| Formula | Symmetry | Case | Theory | Remark | Computed bandgap energy [eV] | observed |
|---|---|---|---|---|---|---|
| NiPtMn₆N₂ | No. 123 | +1.2% isotropic strain within the (001) plane | r2SCAN+rVV10 | - | 0.00 | - |
| Pb₂OF₂ | No. 12 | - | r2SCAN+rVV10 | - | 3.11 | - |
| Hf2ZrNbO8 | Pmm2 | +0.8% biaxial strain in the (001) plane | PBE | - | 0.00 | - |
| PtNa₄O₄ | No. 87 | - | LAK | - | 0.00 | - |
| SrBi2TiO6 | R32 | - | r2SCAN0 | - | 2.47 | - |
| BaCuP | P63/mmc | +1% uniaxial strain along [0001] | vdW-DF | - | 0.00 | - |
| NbNaSe₂ | No. 194 | +2.4% isotropic strain within the (0001) plane | PBE0@PBE | - | 1.47 | - |
| L10 FePd | P4/mmm | spins ferromagnetic | SCAN | - | 0.00 | - |
| ordered AlP₀.₅Sb₀.₅ | No. 160 | at a pressure of 2 GPa | HSE06 | - | 1.03 | - |
| Bi₃SbTe₆ | No. 160 | - | PBE+D3(BJ) | - | 0.16 | - |
| ordered Ti₀.₅Zr₀.₅O₂ | No. 166 | at a pressure of 9 GPa | PBEsol | - | 1.60 | Ti0.5Zr0.5O2 (alloy, Pbcn) at ambient pressure: band gap 3.65 eV (diffuse reflectance at room temperature) |
| AgNaKI₃ | No. 25 | - | SCAN | - | 2.81 | - |
| ZnCd₂Te₃ | No. 44 | - | PBEsol | - | 0.76 | - |
| α-quartz SiO2 | P3221 | - | r2SCAN+D4 | - | 6.66 | band gap 8.9 eV (α-quartz) |
| ordered Ge₀.₅Si₀.₅O₂ | No. 44 | at a pressure of 7.5 GPa | HSE06@PBE | - | 6.20 | - |
| VTl₃Se₄ | No. 217 | -4.5% isotropic strain within the (001) plane | LDA | - | 1.17 | - |
| Sb2Te3 | Pnma | +1.2% uniaxial strain along [001] | optB88-vdW | doubtful: the k-points may have missed a band edge, or a crossing of bands | 0.39 | unstrained Sb2Te3 (rhombohedral, R-3m): band gap 0.3 eV |
| GaBN₂ | No. 156 | -0.8% isotropic strain within the (0001) plane | PBEsol | - | 2.83 | - |
| platinous sulfide (PtS) | No. 131 | - | GW (G0W0@PBE) | - | 1.13 | band gap 0.64 eV (thermal gap) |
| Al3SbAs2 | P3m1 | - | PBE+SOC | - | 0.49 | - |
| copper monoxide (CuO) | No. 136 | - | r2SCAN | - | 0.00 | - |
| WPbLi₂O₆ | No. 83 | - | PBE | - | 0.26 | - |
| InGaAlAs3 | Cm | -1% uniaxial strain along [001] | HSE06@PBE | - | 1.33 | - |
| ordered Sn₀.₂₅Ge₀.₇₅ | No. 156 | shear strain of +4.5% between the [1-100] and [11-20] directions | HSEsol | doubtful: the step to a band edge, which was taken from another method's bands, may not hold here | 0.00 | - |